r2SCAN run on intermetallic CuSn3 (P4/mmm, tetragonal) finished: E_f = 0.2 eV atom⁻¹
PBE+D3(BJ) run on Al2GaP2As (I-4m2, tetragonal) finished: E_f = -0.5 eV atom⁻¹
PBEsol run on ilmenite-type NaNbO3 (R-3) finished: E_f = -2.6 eV atom⁻¹; vs lab value: NaNbO3 (orthorhombic perovskite, Pbcm): formation enthalpy -1299 kJ/mol (powder, 298 K, oxide melt solution calorimetry with thermochemical cycle)
LAK run on A15 V3Au (Pm-3n, cubic) (remark: doubtful: it includes the strain energy of another functional's geometry) finished: E_f = 0.0 eV atom⁻¹
r2SCAN run on intermetallic BaMg4 (I4/mmm, tetragonal) finished: E_f = 0.0 eV atom⁻¹
r2SCAN run on WMoN2 (Pmm2) finished: E_f = -0.3 eV atom⁻¹
LDA run on Mg3PbS4 (Pm-3m) finished: E_f = -1.2 eV atom⁻¹
PET-MAD-S 1.6 (machine-learned potential) run on intermetallic NbRu2 (I4/mmm, tetragonal) finished: E_f = 0.0 eV atom⁻¹
LDA run on B3N2As (I-4m2, tetragonal) (remark: doubtful: it includes the strain energy of another functional's geometry) finished: E_f = -0.5 eV atom⁻¹
PBEsol run on ZrTaB2 (zirconium tantalum boride) (P4/mmm, tetragonal) finished: E_f = -0.6 eV atom⁻¹
PET-OMat-S (machine-learned potential) run on AgCuI2 (silver copper iodide) (I4/mcm, tetragonal) finished: E_f = 0.1 eV atom⁻¹
PBEsol run on LiAuSn (P63/mmc) finished: E_f = -0.5 eV atom⁻¹
LDA run on In2AlP3 (P-3m1) finished: E_f = -0.1 eV atom⁻¹
PBE run on In2PN (R3m, rhombohedral) finished: E_f = 0.1 eV atom⁻¹
r2SCAN run on Ta2MoN3 (tantalum molybdenum nitride) (P-6m2, hexagonal) finished: E_f = -1.0 eV atom⁻¹
PBE+D3(BJ) run on ordered CdSe0.25S0.75 (P-43m, cubic) (remark: doubtful: it includes the strain energy of another functional's geometry) finished: E_f = -0.7 eV atom⁻¹
LDA run on ordered Hf0.5Ti0.5C (P4/mmm, tetragonal) finished: E_f = -0.9 eV atom⁻¹
PBEsol+D3(BJ) run on ordered Ge0.5Sn0.5C (P-4m2, tetragonal) finished: E_f = 0.6 eV atom⁻¹
PBEsol run on intermetallic CaPt5 (P6/mmm, hexagonal) finished: E_f = -0.5 eV atom⁻¹
PBEsol run on MgSnP (magnesium tin phosphide) (P4/nmm, tetragonal) finished: E_f = -0.3 eV atom⁻¹
LDA run on zinc-blende CdS (F-43m) (remark: doubtful: it includes the strain energy of another functional's geometry) finished: E_f = -0.7 eV atom⁻¹; vs lab value: formation enthalpy -148 kJ/mol (give or take 0.022, at 298 K, by oxide melt solution calorimetry)
PBEsol run on NaZnAs (F-43m) finished: E_f = -0.2 eV atom⁻¹
LDA run on BaSr2Al3Si3H3 (R3) finished: E_f = -0.5 eV atom⁻¹
r2SCAN run on Nb3MoN4 (P-6m2) finished: E_f = -1.0 eV atom⁻¹